DFT results

Re1 S1 Se1, atomically thin sheet, constrained to the WSSe lattice; WC; net magnetization 0.00 μB/atom
monoclinic Au1 O7 Ru1 V2 (space group C2, no. 5); DFT-r2SCAN; net magnetization 0.09 μB/atom
tetragonal As1 Bi1 Ca1 Mn1 (space group I4/mmm, no. 139), +4.5% (001) biaxial strain, out-of-plane dimension fixed; DFT-r2SCAN; net magnetization 0.00 μB/atom
rhombohedral Cu1 Fe1 (space group R-3m, no. 166); DFT-PBE; net magnetization 1.18 μB/atom; vs experiment: Cu1 Fe1 (alloy, Fm-3m): saturation moment per atom = 1.162 μB (0 K, saturation magnetization)
orthorhombic Ir3 Si3 V1 Zr2 (space group Amm2, no. 38); RPBE; net magnetization 0.16 μB/atom
ZrNb2Co2Pd7 (space group Pmmn); DFT-PBE; net magnetization 0.04 μB/atom
CdMn3Te4 (space group P-3m1), at 4.5 GPa; optB86b-vdW; net magnetization 0.58 μB/atom
CuZr (space group Pm-3m), +0.8% uniaxial strain along [110]; DFT-PBE (remark: doubtful); net magnetization 0.18 μB/atom
tetragonal Co1 Fe7 Ni5 Pd1 (space group P4mm, no. 99), -1.5% (001) biaxial strain, out-of-plane dimension fixed; vdW-DF-C09; net magnetization 1.58 μB/atom
rhombohedral Co3 Li4 O8 Ta1 (space group R-3m, no. 166), -4.5% [0001] uniaxial strain; r²SCAN+rVV10; net magnetization 0.62 μB/atom
trigonal Fe3 Ge1 Mn6 Si2 (space group P-3m1, no. 164); WC; net magnetization 0.55 μB/atom
MnNiF4 (space group Cmmm), +2.25% biaxial strain in the (100) plane, other dimensions held; DFT-PBEsol; net magnetization 0.50 μB/atom
orthorhombic Eu2 Li2 Sn1 (space group Fdd2, no. 43); PBE+U; net magnetization 3.19 μB/atom
tetragonal Cl2 F4 K2 Re1 (space group P4/mmm, no. 123), external pressure of 4.5 GPa; vdW-DF-cx; net magnetization 0.29 μB/atom
OsNi2Si (space group Fm-3m), on the lattice of FeNi2Si; DFT-PBE; net magnetization 0.00 μB/atom
monoclinic Ca1 Mn1 Te2 (space group C2/m, no. 12), -1.5% [010] uniaxial strain; revPBE; net magnetization 0.00 μB/atom
trigonal Mo1 Te8 V2 W1 (space group P3m1, no. 156), +0.5% biaxial strain parallel to (0001); revTPSS; net magnetization 0.15 μB/atom
orthorhombic Gd1 Hg1 Pt1 (space group Pnma, no. 62); PBE+U; net magnetization 2.42 μB/atom
cubic Au1 Cr4 In1 Se8 (space group F-43m, no. 216), constrained to the AuInCr4S8 lattice; DFT (LDA); net magnetization 0.81 μB/atom
CdI2-type FeCl2; DFT-r2SCAN; net magnetization 0.00 μB/atom; vs experiment: FeCl2 (R-3m): saturation moment per atom = 1.467 μB (single crystal, in a saturating field, 4.2 K, saturation magnetisation above the metamagnetic transition)
CrMnAs2 (space group Pnnm); DFT (LDA); net magnetization 1.06 μB/atom
tetragonal Li1 Ni1 O2 (space group P4/mmm, no. 123), +1.5% biaxial strain parallel to (110); WC; net magnetization 0.00 μB/atom
cubic Al1 Co2 Mo1 (space group Fm-3m, no. 225), +3% [001] uniaxial strain; DFT-PBE; net magnetization 0.60 μB/atom
KTiS2 (space group R-3m); SCAN; net magnetization 0.25 μB/atom
monoclinic Cl2 Co1 H4 O2 (space group C2/m, no. 12); DFT-PBE; net magnetization 0.33 μB/atom; vs experiment: saturation moment per atom = 0.3333 μB (in a saturating field, 4 K, magnetization)
monoclinic Nb2 Ni1 O8 Sn1 (space group C2/m, no. 12), +1% biaxial strain parallel to (001); PBE+U; net magnetization 0.17 μB/atom
rhombohedral Gd2 O18 Sr6 W3 (space group R-3m, no. 166); PBE+U; net magnetization 0.48 μB/atom
tetragonal Al3 Co4 Fe1 (space group P4/mmm, no. 123), P4/mmm site ordering, fraction of unlike pairs = 50%; DFT-PBE; net magnetization 0.64 μB/atom
orthorhombic Co1 Fe1 Ni2 (space group Pmm2, no. 25); DFT-PBEsol; net magnetization 1.37 μB/atom
trigonal Pt3 Se8 V1 (space group P-3m1, no. 164); optB86b-vdW; net magnetization 0.14 μB/atom
cubic Ni2 Ta3 Zn1 (space group Fd-3m, no. 227); DFT-PBE; net magnetization 0.00 μB/atom
rhombohedral Dy1 Li1 S2 (space group R-3m, no. 166); DFT (LDA); net magnetization 1.25 μB/atom